Computed values

1. Pt₆Sc₄TiV (space group C2/m): r2SCAN lowest optical phonon at the zone centre (negative if imaginary) -30.54 cm⁻¹
2. AgSc₂Zr₂ (space group I4/mmm): PBEsol (remark: without LO-TO splitting) highest zone-center phonon frequency 195 cm⁻¹
3. MgP₂ (space group I4₁22): PBEsol bulk modulus 48 GPa
4. CaOTeZn (space group P6₃mc): PBEsol static dielectric constant 13.5
5. ordered Sn₀.₅Ge₀.₅O₂ (space group I4̄m2), -2.4% biaxial (001) strain at constant perpendicular cell length: r2SCAN energy relative to the unstrained cell 20.84 meV/atom, mean in-plane stress, positive in tension -11.73 GPa
6. Pd (space group Fm-3m), +1.5% biaxial strain in the (111) plane, other dimensions held: PBEsol density of states within about 0.2 eV of the Fermi level 2.270 states/eV per atom, mean Fermi velocity 2.882 10⁵ m/s, Drude plasma energy (mean over directions) 7.261 eV, Drude plasma energy (in the basal plane) 7.165 eV, Drude plasma energy (along c) 7.449 eV, resistivity times mean free path, ρλ (mean over directions) 4.092 10⁻¹⁶ Ω m² [measured: unstrained Pd (Fm-3m): plasma energy = 6.5 eV (crystalline, Drude range up to 0.16 eV, damping 0.16 eV, optical), plasma energy = 5.46 eV (Drude fit by eye to infrared optical constants), plasma energy = 6.5 eV (crystalline, Drude fit)]
7. N₄Ta₃W₃ (space group P4mm): PBEsol volume 11.5 Å³ per atom
8. AlInO₃ (space group R3m), +1.5% [112̄0] uniaxial strain, lateral dimensions fixed: r²SCAN+rVV10 energy relative to the unstrained cell 2.193 meV/atom, uniaxial stress, positive in tension 4.697 GPa
9. CdSe₂Sn (space group P4/mmm), using the PbSnSe₂ cell parameters: HSE06 density of states within about 0.2 eV of the Fermi level 0.135 states/eV per atom
10. C₂OZr₆ (space group P3̄1m): HSE12s density of states within about 0.2 eV of the Fermi level 0.755 states/eV per atom
11. BiTiZr (space group I4/mmm): PET-OMAD-S (machine-learned potential) lowest optical phonon at the zone centre (negative if imaginary) 67.32 cm⁻¹
12. double perovskite Ba₂MnO₆W: mBJ (remark: not the ground state) net magnetic moment 0.50 μB per atom
13. BaPt2Al2 (space group I4/mmm): AM05 formation energy -0.84 eV per atom
14. Ga₂MgP₄Si (space group I4̄2m): r²SCAN+D3(BJ)-ATM volume 20.4 Å³ per atom
15. Ga₂HgS₂Se₂ (space group C2), under an applied pressure of 1 GPa: r2SCAN change in volume -2.308 %
16. In₂PdRh (space group Fm3̄m): PBEsol elastic constant C44 73.69 GPa, Poisson's ratio (Hill average) 0.415